Computed values

Compound & Space group & Case & Functional & Remark & Calculated bandgap energy [eV] & observed \\
\hline
YKSTe & R3m & - & M06 & - & 2.94 & - \\
LaNiO₃ & Imma & shear strain of +0.75% between the [010] and [001] directions & HSE06 & - & 0.00 & unstrained LaNiO3 (phase not stated): band gap = 0 eV (metallic, no gap) \\
Ta₅Si & Cmmm & - & rev-vdW-DF2 & - & 0.00 & - \\
Ba₂CaBi₂ & P3̄m1 & - & HISS & - & 0.59 & - \\
Mg3Sc4Ta & P4/mmm & - & rVV10 & - & 0.00 & - \\
4H-zinc(II) sulfide & - & - & HSE06 & - & 3.42 & band gap = 3.85 eV (4H) \\
Al2Sn2Se3S & Fmm2 & - & HISS & - & 0.00 & - \\
BaSrO₄ & Cmmm & - & HSE06 & - & 4.24 & - \\
NbRuSi & P6̄m2 & (101̄0) biaxial strain, ε = +3% & r2SCAN+rVV10 & - & 0.00 & unstrained NbRuSi (TiFeSi type, oI36, Ima2): band gap = 0 eV (a metal, no gap) \\
Sc2AlN3 & I4/mmm & - & HSE06 & - & 1.31 & - \\
Ti2Se3 & R-3c & -0.5% biaxial strain in the (0001) plane & r²SCAN & - & 0.00 & - \\
CsLi₂TaS₄ & I4̄2m & - & Hartree-Fock & - & 9.84 & - \\
CrMo₂Ru₆Si₃ & Immm & - & r²SCAN & doubtful: it relaxed to a cell whose proportions differ from the given one's by over 8% & 0.00 & - \\
Ga₂AlN₃ & P3m1 & uniaxially strained by +3% along [0001] & rVV10 & - & 1.77 & Ga2AlN3 (alloy, P63mc): band gap = 4.09 eV (film, photoluminescence peak) \\
Cd₇Se₆Te & R3m & - & B1WC & - & 0.77 & - \\
MgHfIrAl & F4̄3m & - & B3PW91 & - & 1.96 & - \\
ScInAl₂N₄ & P4̄m2 & (100) biaxial strain, ε = +1.2% & LDA (VWN) & - & 1.74 & - \\
anatase titania & - & shear strain of +4.5% between the [001] and [100] directions & HSE06 & - & 3.61 & unstrained TiO2 (anatase, I41/amd): band gap = 3.2 eV \\
GeClI & Pnma & - & HSE06 & - & 3.22 & - \\
In₂AlGaSe₄ & C2 & lattice parameters set to In₂AlGaS₄ values & HSE06 & - & 0.00 & - \\
Cs₂Ca₂AsBi & P4mm & - & mBEEF & - & 1.67 & - \\
Sc₂HfN₂ & R3̄m & - & HSE06 & - & 0.00 & - \\
RuAl3 & P-3m1 & - & HSE06 & - & 0.00 & - \\
A15 V3Sn & Pm-3n & -1.5% uniaxial strain along [110], other dimensions held & PBEsol+SOC & - & 0.00 & unstrained V3Sn (A15, Pm-3n): band gap = 0 eV (a metal, no gap) \\